First-principles data

r²SCAN run on tetragonal Pd5SnSe (space group P4/mmm) finished: resistivity × MFP, worst axis = 12.6 ×10⁻¹⁶ Ω m²
r2SCAN shifted to the HSE06 gap run on Li4PaS4 (space group C2/m) finished: n (λ = 589 nm, E at 27° to a) = 1.94, n at 589 nm along the indicatrix axis 62° from the crystallographic c axis = 2.04, n (E ∥ b, λ = 589 nm) = 2.07
r2SCAN+U shifted to the HSE06 gap run on tetragonal ThPaV2O8 (space group I-4) finished: refractive index for 589 nm light polarised normal to the c axis = 2.46, refractive index along the c axis at 589 nm = 2.49
r²SCAN run on Dy2HgO4 (space group C2/m) finished: effective hole mass along a direction tilted 12° from the normal to the b–c plane = 2.2 m_0, hole mass 12° off the c-axis = 4.4 m_0, b-axis hole effective mass = 4.6 m_0
r2SCAN+rVV10 run on KCrS3 (space group Immm) finished: hole effective mass along the a axis = 1.8 m_0, b-axis hole effective mass = 16 m_0, hole effective mass along c = 18 m_0
r²SCAN run on tetragonal VNiPt14 (space group P4/mmm) finished: V 3d projected DOS at the Fermi level (states/eV per V atom) = 1.50, Ni 3d projected DOS at the Fermi level (states/eV per Ni atom) = 1.16, Pt 5d projected DOS at the Fermi level (states/eV per Pt atom) = 1.13
r2SCAN+U run on monoclinic Sr2NiTeO6 (space group P2_1/c) finished: computed band gap = 2.96 eV [experiment: Sr2NiTeO6 (C2/m): band gap = 3.97 eV (powder, diffuse reflectance)]
r²SCAN run on hexagonal Zr3Pt2CuAl3 (space group P-62m) finished: 3p orbital population per Al atom (occupied states) = 2.5, centroid of the occupied Al 3p PDOS (EF = 0) = -3.28 eV